[PBE] α-strontium phosphate (space group No. 166): lattice constant a = 5.457 Å, lattice constant c = 20.023 Å; vs experiment: a = 5.39 Å (single crystal, single-crystal diffraction)
[BLYP] Ba(IO₃)₂·H₂O (space group No. 15): lattice constant a = 14.092 Å, lattice constant b = 8.432 Å, lattice constant c = 9.199 Å, cell angle β = 131.78 degrees; vs experiment: b = 7.981 Å (single crystal, 295 K, single-crystal X-ray diffraction, on the paper's own axes)
[r²SCAN+U] inverse spinel nickel ferrite (space group No. 74): lattice constant a = 5.931 Å, lattice constant b = 5.904 Å, lattice constant c = 8.333 Å
[r²SCAN-L] wurtz-stannite AgCd₂GaS₄: lattice constant a = 8.214 Å, lattice constant b = 6.935 Å, lattice constant c = 6.648 Å; vs experiment: a = 8.139, b = 6.939, c = 6.601 Å (293 K, diffraction, on the paper's own axes)
[revTPSS] klockmannite CuSe (space group P63/mmc): lattice constant a = 3.980 Å, lattice constant c = 17.234 Å; vs experiment: a = 3.94, c = 17.26 Å (hexagonal)
[optB86b-vdW] inverse Heusler Fe2CoSi (space group F-43m): lattice constant a = 5.570 Å; vs experiment: a = 5.64 Å (polycrystal, 295 K, powder X-ray diffraction)
[LDA] LiBa₄Ga₅Se₁₂ (space group No. 114): lattice constant a = 13.392 Å, lattice constant c = 6.402 Å; vs experiment: a = 13.591, c = 6.515 Å (93 K, diffraction)
[r²SCAN] SeO2 (space group P42/mbc): lattice constant a = 8.441 Å, lattice constant c = 5.092 Å; vs experiment: a = 8.353, c = 5.051 Å (tetragonal)
[optB88-vdW] Rb3Ta2AsS11 (space group Cc): lattice constant a = 14.584 Å, lattice constant b = 12.839 Å, lattice constant c = 9.636 Å, cell angle β = 99.36 degrees
[OFR2] IrSn₂ (space group No. 225): lattice constant a = 6.344 Å; vs experiment: a = 6.338 Å (fluorite type)
[PBE0] L10 iron platinum (space group No. 123): lattice constant a = 2.760 Å, lattice constant c = 3.749 Å; vs experiment: a = 2.719, c = 3.722 Å (CuAu type (L1_0), primitive tetragonal cell, c/a = 1.369)
[PBE] CaAl2Si2O7(OH)2·H2O (space group Cmcm): lattice constant a = 5.898 Å, lattice constant b = 8.928 Å, lattice constant c = 13.246 Å; vs experiment: a = 5.847, b = 8.79, c = 13.128 Å (295 K, diffraction, on the paper's own axes)
[HSEsol] thallium bismuth telluride (space group No. 166): lattice constant a = 4.487 Å, lattice constant c = 23.320 Å; vs experiment: a = 4.509, c = 23.13 Å (F5_1)
[r²SCAN] gamma-tungsten(VI) oxide: lattice constant a = 7.353 Å, lattice constant b = 7.530 Å, lattice constant c = 10.601 Å, cell angle β = 133.18 degrees; vs experiment: a = 7.297, b = 7.528, c = 7.68 Å (monoclinic, powder, P21/n setting, XRD Rietveld refinement, on the paper's own axes)
[SCAN] CsHoZnTe3 (space group Cmcm): lattice constant a = 4.380 Å, lattice constant b = 17.042 Å, lattice constant c = 11.604 Å; vs experiment: a = 4.376, b = 16.721, c = 11.582 Å (153 K, diffraction, on the paper's own axes)
[revPBE] strontium azide (space group No. 70): lattice constant a = 6.236 Å, lattice constant b = 11.796 Å, lattice constant c = 12.539 Å; vs experiment: a = 6.12, b = 11.546, c = 11.826 Å (single crystal, single-crystal X-ray diffraction, on the paper's own axes)